DFT results

Formula  Symmetry  Case  Functional  Remark  Result  measured
monoclinic C5 Os1 Se5  C2/c, #15  -  rVV10  -  direction-averaged hole mass m$_h$ (harmonic mean) 1.065 m₀  -
LaZrNO2  Pmma  -  mBJ  -  direction-averaged hole mass m$_h$ (harmonic mean) 0.829 m₀  -
triclinic Hg4 S1 Se1 Te6 Zn4  P1, #1  (001)-plane biaxial strain: +2.4%  DFT-PBEsol  -  ΔE vs. the undeformed cell 7.948 meV per atom; average in-plane stress (tensile positive) 1.838 GPa  -
BeCd3S4  I-42m  +1% uniaxial strain along [110]  DFT (r2SCAN)  -  direction-averaged hole mass m$_h$ (harmonic mean) 0.449 m₀; ΔE vs. the undeformed cell 0.403 meV per atom; tension-positive uniaxial stress 0.677 GPa  -
trigonal Al1 Ge1 H1 Sr1  P3m1, #156  (10$\bar{1}$0)-plane biaxial strain: +1%  DFT (r2SCAN)  doubtful: the cell may not be fully relaxed; without LO-TO splitting  highest-frequency Γ mode without LO–TO splitting 1301 cm-1  unstrained Al1 Ge1 H1 Sr1 (P3m1): highest zone-centre phonon = 1220 cm⁻¹ (powder, FT-IR absorption in a KBr pellet)
trigonal C1 Hf2 N3 Zr2  P3m1, #156  (0001)-plane biaxial strain: -1.5%  MACE-MPA-0 (machine-learned potential)  -  average volume per atom 12.0 Å3/atom  -
Hf2GaSi2  Immm  -  SCAN+rVV10  -  computed band gap 0.00 eV  -
monoclinic Au2 Cl1 F3  C2, #5  -  r2SCAN+D3(BJ)  -  average volume per atom 17.2 Å3/atom  -
tetragonal Pd1 V1  P4/mmm, #123  -  vdW-DF-cx  -  computed band gap 0.00 eV  -
trigonal Pb3 Se5 Sn3 Te1  P3m1, #156  -  MS0  doubtful: the gap is so narrow that the bands may be crossed or inverted  computed smallest valence-to-conduction band gap at the same k-point 0.096 eV  -
trigonal Al5 B2 Ga1 N8  P3m1, #156  -  WC  doubtful: it includes the strain energy of another functional's geometry  enthalpy of formation -1.30 eV per atom  -
monoclinic Mo2 Se4 Sn1 Te2  Cm, #8  -  rVV10  -  enthalpy of formation -0.23 eV per atom  -
Hf1 Se8 Ti2 Zr1  -  sheet, uniaxially strained in-plane by +0.5%, normal to a shortest lattice vector  PET-OMAD-S (machine-learned potential)  -  ΔE vs. the undeformed cell 0.203 meV per atom; uniaxial stress (tension positive) 0.323 N/m  -
Ir2Pd2CoNi3Si4  Fmm2  +0.75% shear strain between [010] and [100]  DFT-PBEsol  -  DOS near E$_F$ (about ±0.4 eV) 0.535 states/eV per atom; ΔE vs. the undeformed cell 0.246 meV per atom; shear stress component 0.863 GPa  -
tetragonal Al4 Co1 Ni1 Ru2  P4mm, #99  constrained to the Ru$_2$PtNiAl$_4$ lattice  DFT (r2SCAN)  -  DOS near E$_F$ (about ±0.2 eV) 0.527 states/eV per atom; G$_H$ 99.80 GPa; Young's modulus (Voigt–Reuss–Hill average) 246.6 GPa; c$_{11}$ 255.1 GPa; c$_{12}$ 99.71 GPa; c$_{13}$ 97.71 GPa  -
Pu3Sn  P4mm  -  HSE12s  -  DOS near E$_F$ (about ±0.4 eV) 0.583 states/eV per atom; largest atomic spin magnetic moment 5.187 μ_B  -
orthorhombic Ca4 Cu5 Sn2 Zn1  Amm2, #38  -  PET-OMAD-S (machine-learned potential)  -  compression modulus 64 GPa  -
Ti4N3  I4/mmm  -  DFT (LDA)  -  DOS near E$_F$ (about ±0.2 eV) 0.561 states/eV per atom  -
rhombohedral Al4 N2 P1 Sb1  R3m, #160  -  r2SCAN+rVV10  -  computed band gap 0.00 eV  -
monoclinic Ir8 Ni3  C2/m, #12  at 2.5 GPa  PET-MAD-S 1.6 (machine-learned potential)  -  average volume per atom 13.2 Å3/atom  -
Sc2ZrTaN4  P2/m  +1.5% uniaxial strain along [001]  DFT (r2SCAN)  -  DOS near E$_F$ (about ±0.2 eV) 0.270 states/eV per atom; ΔE vs. the undeformed cell 2.984 meV per atom; tension-positive uniaxial stress 5.848 GPa  -
monoclinic As1 C1 F5 N2 O1 Te2  P2$_1$/c, #14  -  N12  -  computed smallest valence-to-conduction band gap at the same k-point 1.663 eV  -
monoclinic Al3 Ga1 P2 Sb2  Cm, #8  (001)-plane biaxial strain: +1%  hybrid DFT (HSE06)  -  lattice parameter a 13.83 Å; unit cell dimension b 4.146 Å; c-axis length 7.064 Å; ρ 3.804 g cm⁻³; average nearest-neighbor distance 2.457 Å; minimum distance from Sb to its nearest neighbors 2.586 Å  -
trigonal Cu5 Ni1 Rh4  P3m1, #156  (0001)-plane biaxial strain: +1%  DFT-PBEsol  -  lattice parameter a 2.633 Å; c-axis length 20.85 Å; ρ 10.46 g cm⁻³; average nearest-neighbor distance 2.553 Å; minimum distance from Rh to its nearest neighbors 2.532 Å; first-shell Rh bond distance (max.) 2.649 Å  -